formula & space group & case & method & result & observed \\
\hline
Ti$_{6}$HfV$_{2}$In$_{3}$ & Cmmm & - & PBEsol+DMFT & maximum dynamically screened moment of a d shell in the paramagnetic state 0.545 μ_B; maximum instantaneous local moment of a d shell 1.955 μ_B; quasiparticle mass enhancement 1.276 & - \\
InGa$_{3}$AsBi$_{3}$ & Amm2 & - & BEEF-vdW & wavenumber of the lowest-lying optical phonon at the Brillouin zone centre (negative if imaginary) 15.70 cm⁻¹ & - \\
ZrNbMoPd & F$\bar{4}$3m & - & TM & formation energy from the elements -0.20 eV atom⁻¹ & - \\
Ga$_{2}$AlP$_{3}$ & P3m1 & -1% equibiaxial strain in (0001) & HSE06 & calculated direct band gap 3.000 eV & - \\
CaAuAs & P$\bar{6}$m2 & - & PET-MAD-S 1.6 (machine-learned potential) & cell volume per atom 22.8 Å3/atom & - \\
WP$_{2}$ & Immm & in the unit cell of TaP$_{2}$ & r2SCAN+rVV10 & calculated band-gap energy 0.00 eV & unstrained WP2 (Cmc21): band gap = 0 eV (a metal, no gap) \\
KNaLiAs & R3m & - & PBEsol & cell volume per atom 27.6 Å3/atom & - \\
MoPd4 & I4/m & - & LDA & cell volume per atom 14.2 Å3/atom & - \\